Computed values

When Nb_Hf in HfSnS3Se (#156) (sublattice concentration 1/4) is calculated with PBE+D3(BJ), the cell parameter a is 3.627 Å, the c is 11.66 Å, the mean distance between the dopant and its 6 nearest neighbours is 2.561 Å and the ΔV/V (per-atom volumes) is -2.230 %.
Experiment gives unstrained LaCuOS (P4/nmm) a = 3.994, c = 8.521 Å. We ran GGA-PBEsol on LaCuOS (P4/nmm) (under +1% of biaxial strain in the (001) plane) and found that its cell parameter a is 3.975 Å and its c is 8.288 Å.
When HgSe (sphalerite, F-43m) is measured, the density is 8.25 g/cm³. We ran GGA-PBEsol on wurtzite HgSe (#186) and found that its cell parameter a is 4.346 Å, its c is 7.105 Å, its density is 7.990 g/cm3, its avg. NN distance rNN is 2.660 Å and its closest atom–atom distance is 2.660 Å.
When In_Sn in ZrSnS2Se2 (#156) (sublattice concentration 1/4) is calculated with r2SCAN+D3(BJ), the cell parameter a is 3.719 Å, the c is 12.18 Å, the mean distance between the dopant and its 6 nearest neighbours is 2.682 Å and the ΔV/V (per-atom volumes) is -0.082 %.
When a 2D form of CdZnCl4 is calculated with GGA-PBE, the cell parameter a is 3.734 Å, the unit cell dimension b is 6.510 Å, the avg. NN distance rNN is 2.525 Å, the vertical distance between the top and bottom atoms is 2.848 Å and the mean Zn–neighbor distance (6 nearest neighbors) is 2.512 Å.
We ran GGA-PBEsol on Mg2Hg2ZnTe5 (#8) and found that its cell parameter a is 14.95 Å, its unit cell dimension b is 4.524 Å and its c is 11.08 Å.
In the lab, Cr3B4 (Immm) shows a = 2.949, b = 2.992 Å (powder, X-ray diffraction, on the paper's own axes) and a density of 5.76 g/cm³ (theoretical density). When Cr3B4 (#71) is calculated with GGA-PBE, the cell parameter a is 2.918 Å, the unit cell dimension b is 2.938 Å, the c is 13.02 Å, the density is 5.928 g/cm3, the avg. NN distance rNN is 1.925 Å and the closest atom–atom distance is 1.730 Å.
When Al6As2PSb3 (P31m) is calculated with GGA-PBEsol, the cell parameter a is 7.186 Å and the c is 6.849 Å.